PbHfO3 [P21/m], (010) surface, 10.3 Å film by HSE06 -> calculated E_gap 3.74 eV; vs experiment: bulk PbHfO3 (perovskite, Pbam): band gap = 3.4 eV (optical measurement)
FrCuCl₃ [C2/c], Cl-site Br (5-fold site), 1 out of 18 by HISS -> calculated energy gap between occupied and unoccupied states 3.323 eV, total magnetic moment per cell 6 μB, maximum spin magnetic moment on a single atom 0.698 μB
Ca4PdAu2Ag [R-3m] by r2SCAN -> a 5.096 Å, cell length c 24.88 Å, crystal density 6.843 g/cm³, average distance from each atom to its closest neighbor 3.069 Å, shortest interatomic distance d_min 3.028 Å
(010)-oriented SnGe₃ surface [Imm2], slab thickness 13.7 Å, H-passivated by PET-MAD-S 1.6 (machine-learned potential) -> γ (relative to bulk and molecular H₂) 0.369 J m⁻²
KNbO3 [R-3], (10-11) surface, 9.1 Å film by PBEsol -> ionization potential 5.88 eV
(100)-oriented FrCuO₂ surface [Cmcm], film thickness 11.0 Å by PBEsol -> electron affinity 2.78 eV
Cs₃Ag₂Cl₃IBr [I4̄m2] by r2SCAN -> electron band mass 0.39 m_0
(101)-oriented MnIr₂Al₃ surface [P4/mmm], film thickness 11.2 Å by r2SCAN -> average distance from each atom to its closest neighbor 2.542 Å, extent of the slab's atomic coordinates along the surface normal 10.07 Å, shortest interatomic distance d_min 2.460 Å
TaPt₅ [C2/m] by PBEsol -> calculated E_gap 0.00 eV
TaCoSi [Pnma], Ta-site Ti, 1 out of 8 by r2SCAN -> a 6.173 Å, cell length b 3.633 Å, cell length c 6.958 Å, average bond length at the dopant site (11 nearest neighbors) 2.715 Å, relative change in volume per atom -0.261 %
BaVO₂H [Pmmm], O-site N, 1 out of 12 by HSE06 -> electronic density of states near the Fermi level (within about 0.4 eV) 0.009 states/eV per atom, total magnetic moment per cell 11 μB, maximum spin magnetic moment on a single atom 1.576 μB
Ca₂Zn₄Ga₃Si [P4̄m2], Zn-site Ag (site 3 of 3), 1 out of 12 by HSE06 (remark: doubtful) -> electronic density of states near the Fermi level (within about 0.4 eV) 0.274 states/eV per atom
LaY₂Ni₉ [C2/m], Ni-site Pd (site 3 of 3), 1 out of 27 by r2SCAN -> substitution energy -0.55 eV
VIr3 [P63/mmc] by r2SCAN -> atomic volume 13.8 Å3/atom; vs experiment: VIr3 (Pm-3m): volume = 13.85 Å³/atom (diffraction)
(010)-oriented Sc₂HfPd₃Ge₃ surface [Amm2], film thickness 11.6 Å by HSE06 -> calculated E_gap 0.00 eV
Ta3Nb4Rh, (110) film, about 9 Å thick, with Zr for the outermost Nb by HSE06 -> vacuum work function 4.32 eV
Ti₂Nb₃CN₄ [P6̄m2] by revTPSS -> electronic density of states near the Fermi level (within about 0.4 eV) 0.495 states/eV per atom
HfSnS₄, 2D slab by r2SCAN -> electron affinity 5.65 eV
Cu₂ZrSSeTe [C2/m] by HSEsol -> calculated E_gap 0.88 eV
MoPAs [C2/m], neutral As monovacancy, 36-atom cell, μ_i = μ_i(pure element) by r2SCAN-L (remark: doubtful: it includes the strain energy of another functional's geometry) -> defect formation energy 1.62 eV
rutile VO₂ [P4₂/mnm], vanadium-site Ti, 1 out of 8 by HSE06 -> total magnetic moment per cell 7 μB, maximum spin magnetic moment on a single atom 0.907 μB
Sr3As2 [P-3m1], (0001) surface, 6.7 Å film by HSE06 -> ionization potential 3.23 eV
Hf2IrAl3 [P63/mmc], neutral Al vacancy, 36-atom cell, from the pure elements by r2SCAN -> defect formation energy 2.77 eV
(100)-oriented RhCu surface [I4₁/amd], film thickness 11.1 Å by r2SCAN -> electronic density of states near the Fermi level (within about 0.2 eV) 1.194 states/eV per atom
LaIrSb [P-62m] by r2SCAN -> lowest zone-center optical phonon frequency (negative if imaginary) 43.21 cm^-1
orthorhombic SiP₂ [Pnma], 2D slab, number of layers: 3 by rVV10 -> electron affinity 4.36 eV
Nb₂TiC₃ [C2/m], neutral Nb monovacancy (site 3 of 3), 36-atom cell, μ_i = μ_i(pure element) by r2SCAN -> defect formation energy 5.44 eV
BaAu₂Ga₂ [P4/nmm], Ga-site Al (4-fold site), 1 out of 16 by HSE06 -> electronic density of states near the Fermi level (within about 0.4 eV) 0.472 states/eV per atom
Cu3ScIn2O6 [C2/m] by r2SCAN -> atomic volume 13.4 Å3/atom
Sr₂Zn₃InAl₄ [P4̄m2], neutral In-on-Al antisite (site 2 of 3), 30-atom cell, μ_i = μ_i(pure element) by r2SCAN -> defect formation energy -0.12 eV
InGa₄As₄Sb [Cm] by r2SCAN -> formation energy -0.38 eV/atom
Ca2Au3InAl4 [P-4m2] by HSE12s -> electronic density of states near the Fermi level (within about 0.4 eV) 0.361 states/eV per atom